DFT results

crystal  space group  method  average volume per atom [A^3/atom]  measured
Au₂Lu  I4/mmm, #139  r2SCAN0  19.8  -
orthorhombic PtSi  Pnma, #62  r2SCAN+D3  14.8  volume = 14.95 Å³/atom (diffraction)